[r2SCAN+rVV10] NiCoTe₃ (C2/m): formation energy = -0.18 eV/atom
[PBEsol+DMFT at 600 K with a fixed double counting, paramagnetic] MnNb₇S₄ (P4mm), double counting: fixed, bands: pbesol, kelvin: 600: paramagnet's gap by DMFT = 0.0 eV, lasting local moment by DMFT = 2.27 μB, instantaneous local moment by DMFT = 2.87 μB
[PBEsol+DMFT at 600 K with a fixed double counting, paramagnetic] Fe₂B₃ (Cmcm), double counting: fixed, bands: pbesol, kelvin: 600: paramagnet's gap by DMFT = 0.0 eV, mass enhancement by DMFT = 1.98, electronic heat capacity coefficient γ by DMFT, per formula unit = 28.3 mJ/(mol K²), paramagnet's largest lasting local moment along one axis by DMFT = 0.78 μB, largest instantaneous local moment along one axis by DMFT = 1.86 μB
[r2SCAN] Co₄Rh (121) (I4/m): work function = 5.03 eV
[r2SCAN+rVV10] Cu₂GaBS₄ (103) (I4̄2m): surface energy = 0.74 J/m2
[HSE06] YSc₂N₃ (P3̄m1): calculated band gap = 0.90 eV
[r2SCAN+U] Y₁₂Cu₁₁WO₂₈ (P1) (remark: the magnetic order is undecided): net magnetic moment = 0.02 μB/atom
[r2SCAN+U] CrP₂O₇ (P2₁/c): magnetisation = 0.19 T, lead of parallel spins over the best other order = 5 meV per magnetic atom
[r2SCAN+rVV10] marcasite LiO2 (Pnnm): volume = 8.8 Å³/atom; vs lab value: volume = 9.61 Å³/atom (diffraction)
[r2SCAN] orthorhombic dimanganese boride: density = 7.29 g/cm³, energy above competing phases = 37 meV/atom, cohesive energy = 4.49 eV/atom, states at Fermi level = 0.22 per eV per atom; vs lab value: density = 7.19 g/cm³ (orthorhombic, FeCrB type, single crystal, X-ray diffraction)
[r2SCAN] TiTa₃C (P2₁/m): formation energy = -0.40 eV/atom
[r2SCAN] ZnWN₂ (P6₃/mmc): volume = 9.9 Å³/atom